With PBEsol, we obtain for Mg1 Sr2 Zn1 in P4/mmm a V/N of 31.3 Å3/atom. Calculations on ilmenite-type magnesium metasilicate with PBEsol yield a modulus of rigidity (Hill average) of 125.8 GPa, a Young's modulus E in the Hill approximation of 312.5 GPa, an elastic tensor component C$_{11}$ of 438.4 GPa, an elastic tensor component C$_{12}$ of 147.2 GPa, an elastic tensor component C$_{13}$ of 80.22 GPa and an elastic tensor component C$_{33}$ of 352.2 GPa. Experiment gives it a shear modulus of 132 GPa (akimotoite), a C11 of 457 GPa (single crystal, Brillouin spectroscopy at room conditions), a C12 of 168 GPa (ilmenite, single crystal), a C13 of 70 GPa (ilmenite, single crystal) and a C33 of 382 GPa (ilmenite structure, 298 K). Experiment gives MgSiO3 (phase not stated) a Young's modulus of 90 GPa (ceramic). Calculations on RbK4CuO2S in P4/mmm with r²SCAN yield an ε(0) of 8.2. With r2SCAN+D3(BJ), we obtain for Ge1 Sb1 Se3 in R-3 (+1% uniaxial strain along [1-100], other dimensions held) a lowest zone-center optical phonon frequency (negative if imaginary) of 31.30 cm-1. With PBEsol+DMFT, we obtain for C3 Ti1 V1 W1 in P3m1 (+0.5% biaxial strain in the (10-10) plane) a max. long-lived d moment (PM state) of 0.189 Bohr magnetons, a maximum short-time (τ = 0) d-shell moment of 1.749 Bohr magnetons and a quasiparticle mass renormalisation of 1.133. With r²SCAN, we obtain for Cs1 Rb1 Se1 Zn1 in F-43m a V/N of 37.3 Å3/atom. Calculations on SrYIr4 in F-43m with PBEsol+SOC yield a calculated E$_g$ of 0.00 eV. Calculations on Fe6 Ni1 Pd1 Pt4 in I4/mmm with PBEsol yield a mean density of states in a window of roughly ±0.4 eV centred on E$_F$ of 0.768 states/eV per atom, a spin polarisation of the electronic states near the Fermi level of -37.19 %, a modulus of rigidity (Hill average) of 105.8 GPa, a Young's modulus E in the Hill approximation of 274.1 GPa, a max. Γ phonon freq. (computed cell) of 268.6 cm-1 and a largest local spin magnetic moment μ$_{spin}$ of 2.859 Bohr magnetons. With r2SCAN+rVV10, we obtain for Ir1 Rh1 in P4/mmm a V/N of 13.8 Å3/atom. With PBEsol, we obtain for SrAl$_2$O$_4$ (strontium aluminate) in C2 (-0.75% biaxial strain in the (010) plane) a V/N of 13.6 Å3/atom. In the lab, unstrained SrAl2O4 (P21) shows a volume of 13.71 Å³/atom (diffraction). With GW (G0W0@HSE06), we obtain for SrZn2TeO6 in R-3 a calculated E$_g$ of 5.29 eV. Calculations on InAl3P2Sb2 in Cm (+1% biaxial strain in the (001) plane) with HSE06 yield a calculated smallest valence-to-conduction band gap at the same k-point of 1.731 eV, an E(ε) − E(0) of 1.884 meV atom⁻¹ and a mean in-plane stress (negative in compression) of 1.161 GPa. Calculations on Sr2CaTe3 in P-3m1 with PET-OMAD-S (machine-learned potential) yield a V/N of 34.3 Å3/atom. Calculations on Ag1 Se2 Y1 in C2/m (+0.5% biaxial strain in the (010) plane) with HSE12 yield a calculated E$_g$ of 2.96 eV. With PBEsol, we obtain for K2 Li1 Na1 Te2 in P-4m2 a modulus of rigidity (Hill average) of 10.36 GPa, a Young's modulus E in the Hill approximation of 26.37 GPa, an elastic tensor component C$_{11}$ of 35.76 GPa, an elastic tensor component C$_{12}$ of 8.46 GPa and an elastic tensor component C$_{13}$ of 14.16 GPa. With r2SCAN+rVV10, we obtain for GeSi3 in P3m1 a V/N of 20.6 Å3/atom.